Simulation summary

With PET-OMat-S (machine-learned potential), we obtain for monoclinic Hf2Mg2As3P (space group Pm) a transverse sound velocity vt of the polycrystalline aggregate of 2.607 km s⁻¹ and an elastic-constant Debye temperature TD of 316.1 K.

With GGA-PBEsol, we obtain for cubic SnInCu6 (space group Fm-3m) (remark: without LO-TO splitting) a highest-frequency Γ mode without LO–TO splitting of 229 1/cm.

Calculations on monoclinic NiNb2 (space group C2/m) with HSE yield a volume of 15 Å³/atom.

With HSE, we obtain for MnAlSn (space group Pnma) a largest Mn–ligand distance in the first coordination shell of 3.260 Å.

With r²SCAN, we obtain for Mg2TeH2 (space group I4/mmm) a density of 4.040 g/cm3, an average nearest-neighbor distance of 2.296 Å, a unit-cell edge length a of 3.635 Å, a cell parameter along the c axis of 11.09 Å and an avg. NN distance at the Mg site (4 neighbors) of 2.095 Å.

Calculations on trigonal Ga5In3Se5S3 (space group P3m1) (at 3 GPa) with rVV10 yield a volume of 24 Å³/atom.

With PBEsol+SOC, we obtain for Mo2Se3Te (space group P-6m2) a calculated energy band gap of 0.6 eV. As measured, Mo2Se3Te (alloy, P63/mmc) has an optical gap of 1.42 eV (1 layer, photoluminescence peak).

Calculations on Ir4NiSi2 (space group R-3m) (+4.5% biaxial strain in the (0001) plane, other dimensions held) with PBEsol+DMFT yield a largest local d moment surviving at long times in the paramagnet of 0.255 μ_B, a maximum instantaneous local moment of a d shell of 1.060 μ_B and a quasiparticle mass renormalization of 1.292.